monoclinic ScTaSb₂Cl₂ (space group P2/m, monoclinic) by rev-vdW-DF2 -> density of states within about 0.2 eV of the Fermi level 0.438 states/eV per atom
monoclinic Ti₂Ni₂GeSi₃ (space group Pm, monoclinic), +3% biaxial strain in the (001) plane by GGA-PBEsol -> density of states within about 0.2 eV of the Fermi level 0.658 states/eV per atom
Cr (space group Im-3m) by GGA-PBE -> density of states within about 0.2 eV of the Fermi level 0.687 states/eV per atom, mean Fermi velocity 5.233 10⁵ m/s, shear modulus (Hill average) 126.1 GPa, Young's modulus (Hill average) 327.0 GPa, elastic constant C11 497.5 GPa, elastic constant C12 152.7 GPa [experiment: shear modulus = 115.3 GPa (bcc), Young's modulus = 290 GPa (bcc, 293 K), C11 = 350 GPa (single crystal, 293 K), C12 = 68 GPa (bcc, single crystal, 300 K, adiabatic)]
trigonal PbSnZnSe₃ (lead tin zinc selenide) (space group P3m1, trigonal) by LDA (remark: doubtful) -> density of states within about 0.2 eV of the Fermi level 0.047 states/eV per atom
trigonal Ge₅Si₂C (space group P3m1, trigonal), +3% uniaxial strain along [11-20], other dimensions held by GFN1-xTB (tight binding) -> density of states within about 0.2 eV of the Fermi level 0.127 states/eV per atom, energy relative to the unstrained cell 6.754 meV/atom, uniaxial stress, positive in tension 2.951 GPa
W₂VS₄Se₂, ultrathin sheet by GGA-PBE -> density of states within about 0.2 eV of the Fermi level 0.395 states/eV per atom, spin polarisation near the Fermi level 0.96 %, largest spin moment on one atom 0.388 μB
CaCu5-type ThNi₅, +0.75% biaxial strain in the (0001) plane by GGA-PBEsol -> density of states within about 0.2 eV of the Fermi level 1.078 states/eV per atom, spin polarisation near the Fermi level -23.32 %, largest spin moment on one atom 0.261 μB, energy relative to the unstrained cell 1.622 meV/atom, mean in-plane stress, positive in tension 2.420 GPa
Ti2MnCo (space group P4/mmm) by r²SCAN (remark: doubtful) -> density of states within about 0.2 eV of the Fermi level 0.386 states/eV per atom, spin polarisation near the Fermi level 26.71 %
hexagonal intermetallic Ni₃CuAl₂ (space group P6̄m2, hexagonal) by GGA-PBE -> density of states within about 0.2 eV of the Fermi level 0.487 states/eV per atom
CuGaAl (space group F-43m) by GGA-PBE -> density of states within about 0.2 eV of the Fermi level 0.281 states/eV per atom, mean Fermi velocity 11.67 10⁵ m/s, shear modulus (Hill average) 40.37 GPa, Young's modulus (Hill average) 104.7 GPa, elastic constant C11 123.9 GPa, elastic constant C12 67.11 GPa
hexagonal AlBAs₂ (space group P6̄m2, hexagonal) by PBE+D3(BJ) (remark: doubtful) -> density of states within about 0.2 eV of the Fermi level 0.059 states/eV per atom
hexagonal TaCrMo₂N₄ (tantalum chromium molybdenum nitride) (space group P6̄m2, hexagonal), -2.25% uniaxial strain along [11-20] by LDA -> density of states within about 0.2 eV of the Fermi level 0.445 states/eV per atom
cubic intermetallic Mo₂Co (space group Fm3̄m, cubic), at 10 GPa by GGA-PBEsol -> density of states within about 0.2 eV of the Fermi level 1.273 states/eV per atom, mean Fermi velocity 3.397 10⁵ m/s
rock-salt HfN (space group Fm-3m) by revPBE -> density of states within about 0.2 eV of the Fermi level 0.299 states/eV per atom, mean Fermi velocity 11.04 10⁵ m/s
cubic intermetallic TaCu₂ (space group Fd3̄m, cubic) by WC -> density of states within about 0.2 eV of the Fermi level 1.813 states/eV per atom
tetragonal SrFeO₂ (strontium iron oxide) (space group P4/mmm, tetragonal), on the lattice of CaFeO2 by r²SCAN -> density of states within about 0.2 eV of the Fermi level 0.325 states/eV per atom, mean Fermi velocity 3.549 10⁵ m/s, spin polarisation near the Fermi level -67.76 %, largest spin moment on one atom 3.316 μB [experiment: SrFeO2 (P4/mmm): ordered moment = 3.6 μB (for Fe, at 10 K, by neutron diffraction, on a powder)]
Co2NiSi6 (space group P-3m1) by LAK -> density of states within about 0.2 eV of the Fermi level 0.215 states/eV per atom
tetragonal CuSnO₂ (copper tin oxide) (space group P4mm, tetragonal), at 2 GPa by LDA -> density of states within about 0.2 eV of the Fermi level 0.433 states/eV per atom, mean Fermi velocity 3.530 10⁵ m/s
hexagonal TiMoN₂ (titanium molybdenum nitride) (space group P6̄m2, hexagonal), -1% biaxial strain in the (10-10) plane by GGA-PBEsol -> density of states within about 0.2 eV of the Fermi level 0.357 states/eV per atom, mean Fermi velocity 2.117 10⁵ m/s, energy relative to the unstrained cell 4.958 meV/atom, mean in-plane stress, positive in tension -7.625 GPa
AlWMo (space group Imm2), at 16 GPa by r²SCAN -> density of states within about 0.2 eV of the Fermi level 0.536 states/eV per atom, mean Fermi velocity 5.591 10⁵ m/s
trigonal ZrSi₂C₂Sn (space group P3m1, trigonal) by LDA -> density of states within about 0.2 eV of the Fermi level 0.555 states/eV per atom
cubic intermetallic Ta₆AuCu (space group Pm3̄, cubic) by GGA-PBE -> density of states within about 0.2 eV of the Fermi level 1.386 states/eV per atom
cubic intermetallic Cd₃In (space group Pm3̄m, cubic) by GGA-PBE -> density of states within about 0.2 eV of the Fermi level 0.365 states/eV per atom, mean Fermi velocity 12.90 10⁵ m/s, shear modulus (Hill average) 4.35 GPa, Young's modulus (Hill average) 12.57 GPa, elastic constant C11 53.72 GPa, elastic constant C12 29.39 GPa
rhombohedral In₄P₃As (space group R3̄m, rhombohedral), -2.4% biaxial strain in the (10-10) plane, other dimensions held by GGA-PBE -> density of states within about 0.2 eV of the Fermi level 0.501 states/eV per atom, energy relative to the unstrained cell 13.34 meV/atom, mean in-plane stress, positive in tension -4.387 GPa